| formula | symmetry | functional | result | experiment |
|---|---|---|---|---|
| magnesium molybdenum oxide (MgMoO4) | P-1, #2 | r2SCAN | volume per atom 11 A^3/atom | MgMoO4 (C2/m): volume 13.23 Å³/atom (293 K, diffraction) |
| tantalum germanide (Ta5Ge) | P2/m, #10 | r2SCAN | net magnetization 0.0 μB/atom | - |